Cu$_{4}$Ca$_{3}$Sr (#156) (+2% uniaxial strain along [1-100]) was studied in r2SCAN, where its average lateral strain equals -0.588 %.
NbWO$_{4}$ (#109) was studied in PBEsol, where its volume equals 11.3 A^3/atom.
V$_{5}$Se$_{2}$ (#139) (+4.5% shear strain between [100] and [001]) was studied in vdW-DF, where its near-Fermi-level density of states (DOS, window half-width ≈ 0.2 eV) equals 0.894 states/eV per atom.
Within r2SCAN, Cu$_{4}$Ti$_{2}$HfSi$_{4}$ (#44) (+0.5% biaxial strain in the (010) plane) is found to have a maximum first-shell Cu–neighbour separation r$_{max}$ of 2.464 Å and an out-of-plane strain ε$_{⊥}$ for the (010) orientation of -0.442 %.
Tl2SnCl6 (Fm-3m) was studied in MS2, where its calculated electronic band gap equals 3.04 eV.
In3Al4P4Sb3 (R3m) was studied in r2SCAN, where its near-Fermi-level density of states (DOS, window half-width ≈ 0.4 eV) equals 0.090 states/eV per atom.
PtIrCoTi (#93) was studied in PET-OMat-S (machine-learned potential), where its volume equals 14.4 A^3/atom.
Within SevenNet-0 (machine-learned potential), AgNi$_{2}$S$_{4}$ (#227) (remark: without LO-TO splitting) is found to have a highest optical phonon frequency at Γ of 454 cm^-1.
CSi$_{4}$ (#141) was studied in r2SCAN, where its near-Fermi-level density of states (DOS, window half-width ≈ 0.2 eV) equals 0.083 states/eV per atom, its arithmetic mean of the Voigt and Reuss shear moduli equals 82.79 GPa, its polycrystalline Young's modulus (Hill) equals 202.5 GPa, its single-crystal elastic constant C11 equals 213.3 GPa, its single-crystal elastic constant C12 equals 68.07 GPa and its single-crystal elastic constant C13 equals 76.46 GPa.
Cd$_{2}$Ca$_{3}$AsP$_{3}$ (#8) was studied in LDA, where its ΔH$_{f}$ equals -0.82 eV/atom.
CaSr$_{2}$NSb (#74) was studied in HSE06, where its effective mass of electrons equals 0.17 m_0.
Pd$_{2}$Rh$_{7}$Ni (#5) (+1.6% biaxial strain in the (001) plane) was studied in HSE06, where its near-Fermi-level density of states (DOS, window half-width ≈ 0.2 eV) equals 0.540 states/eV per atom, its spin polarization ratio near the Fermi energy equals -54.11 % and its highest spin moment of any atom equals 1.474 μ_B.
Within HSE06, TlLi$_{2}$AsS$_{4}$ (#121) (+1.5% biaxial strain in the (100) plane) is found to have a calculated E$_{g}$^dir of 2.581 eV, a median energy of optical transitions of 6.786 eV, a strain-induced change in total energy of 1.108 meV atom⁻¹ and a mean in-plane stress σ$_{∥}$ (positive = tensile) of 0.572 GPa.
Measurements on CdO (Fm-3m) find a volume of 12.94 Å³/atom (diffraction). wurtzite cadmium monoxide was studied in AM05, where its volume equals 16.4 A^3/atom.
Within PBEsol, PdNiBe$_{2}$O$_{6}$ (#146) is found to have an effective mass of electrons of 1.55 m_0.
Within r2SCAN, PdLa$_{2}$BaO$_{5}$ (#127) is found to have a ΔH$_{f}$ of -2.96 eV/atom.
PtNi$_{3}$La$_{4}$O$_{10}$ (#2) was studied in PBEsol (remark: doubtful), where its ΔH$_{f}$ equals -2.22 eV/atom.
LaNiO2 (P4/mmm) (+0.8% uniaxial strain along [001]) was studied in optPBE-vdW, where its calculated electronic band gap equals 0.00 eV.
Al$_{3}$Zn$_{5}$La$_{2}$ (#115) was studied in LDA, where its calculated electronic band gap equals 0.00 eV.
When MnS2 (hauserite, Pa-3) is measured, the formation enthalpy is -223.8 kJ/mol (298.15 K). MnS2 (P42/mnm) was studied in LDA (remark: doubtful: it includes the strain energy of another functional's geometry), where its ΔH$_{f}$ equals -0.57 eV/atom.
Within HSE06, USbTe (P4/nmm) is found to have a ΔH$_{f}$ of -1.18 eV/atom.
Ni8B3C (P422) was studied in HISS, where its calculated electronic band gap equals 0.00 eV.
AgRh$_{5}$P (#123) was studied in r2SCAN, where its optical reflectivity at a wavelength of 589 nm equals 72.04 %, its real part of the complex refractive index at 589 nm equals 2.045, its k at 589 nm equals 4.470, its real part of the complex refractive index at 193 nm equals 1.333 and its k at 193 nm equals 1.494.
Within PBEsol, IrCo$_{5}$Ti$_{6}$ (#71) (+1% uniaxial strain along [010]) is found to have an a of 4.191 Å, a lattice parameter b of 5.994 Å, a c of 12.55 Å, a ρ$_{calc}$ of 8.150 g/cm^3, an average nearest-neighbor distance of 2.550 Å and a shortest Ir–X distance (X in the first shell) of 2.604 Å.